Q: What does MACE-MPA-0 (machine-learned potential) give for monoclinic Co4MnW3P4 in Pm, No. 6 (+1.6% biaxial strain in the (010) plane)?
A: The volume is 12 Å³ per atom.

Task: estimate the PBEsol result for orthorhombic Mo2W3Nb in Amm2, No. 38 (+1.5% uniaxial strain along [010]).
Answer: volume 16 Å³ per atom

Q: What does SevenNet-l3i5 (machine-learned potential) give for rhombohedral BiKTe2 in R-3m, No. 166 (+0.8% biaxial strain in the (0001) plane)?
A: The volume is 38 Å³ per atom.

Task: estimate the PBEsol result for B2 NiAl in Pm-3m.
Answer: volume 12 Å³ per atom
In experiments on it, the volume is 11.96 Å³/atom (diffraction).

Q: What does LDA give for Ag3In4 in I4/mmm (-1.5% biaxial strain in the (001) plane)?
A: The volume is 20 Å³ per atom.

Q: What does PET-OMAD-S (machine-learned potential) give for TaWMo2As4 in Pmm2?
A: The volume is 16 Å³ per atom.

Q: What does revTPSS give for hexagonal MgCsCl3 (-1.5% biaxial strain in the (0001) plane)?
A: The volume is 28 Å³ per atom.

Q: What does PBE give for TiBiMn2O6 in R3?
A: The volume is 12 Å³ per atom.

Task: estimate the AM05 result for tetragonal Cd5S2SeTe2 in I-4m2, No. 119.
Answer: volume 30 Å³ per atom

Q: What does PBE give for monoclinic In2GaBP4 in Pm, No. 6?
A: The volume is 21 Å³ per atom.

Task: estimate the LDA result for rhombohedral B2S3 in R-3c, No. 167.
Answer: volume 17 Å³ per atom
Experimentally, B2S3 (P21/c) has a volume of 20.04 Å³/atom (diffraction).

Q: What does MACE-MPA-0 (machine-learned potential) give for HfTi4N5 in Immm (at 2 GPa)?
A: The volume is 10 Å³ per atom.

Q: What does PET-OMat-S (machine-learned potential) give for monoclinic ZrO2 in P21/c?
A: The volume is 12 Å³ per atom.
Experimentally, ZrO2 (P21/c) has a volume of 11.88 Å³/atom (diffraction).

Q: What does PBEsol give for M'-YTaO4 in P2/c (started as P2/c)?
A: The volume is 12 Å³ per atom.
As measured, YTaO4 (P2/c) has a volume of 12.22 Å³/atom (diffraction).

Task: estimate the PBEsol result for trigonal WHfN2 in P-3m1, No. 164.
Answer: volume 11 Å³ per atom

Q: What does SevenNet-l3i5 (machine-learned potential) give for tetragonal Cu3Sr2O4Br2 in I4/mmm, No. 139 (+0.5% uniaxial strain along [001])?
A: The volume is 19 Å³ per atom.
Experimentally, unstrained Cu3Sr2O4Br2 (I4/mmm) has a volume of 18.22 Å³/atom (diffraction).

Task: estimate the PET-OMAD-S+D3(BJ) (machine-learned potential) result for rhombohedral ordered Al0.5In0.5N in R-3m, No. 166.
Answer: volume 10 Å³ per atom

Q: What does AM05 give for wurtzite ZnTe in P63mc (started as wurtzite)?
A: The volume is 28 Å³ per atom.
In experiments on ZnTe (P63mc), the volume is 27.59 Å³/atom (diffraction).

Task: estimate the MACE-MPA-0 (machine-learned potential) result for spinel Co3S4 (-0.75% uniaxial strain along [001]).
Answer: volume 14 Å³ per atom
In the lab, unstrained Co3S4 (Fd-3m) shows a volume of 14.84 Å³/atom (diffraction).

Task: estimate the PBE result for triclinic WGaAl5O12 in P1, No. 1.
Answer: volume 10 Å³ per atom

Task: estimate the PET-OMat-S (machine-learned potential) result for Li2InPb in P63/mmc.
Answer: volume 26 Å³ per atom

Q: What does PET-OMat-S (machine-learned potential) give for trigonal CuIrSbAs in P3m1, No. 156?
A: The volume is 19 Å³ per atom.

Q: What does PBE give for GeSi4 in R-3m?
A: The volume is 21 Å³ per atom.

Q: What does PBE give for rhombohedral Co12PrB6 in R-3m, No. 166?
A: The volume is 10 Å³ per atom.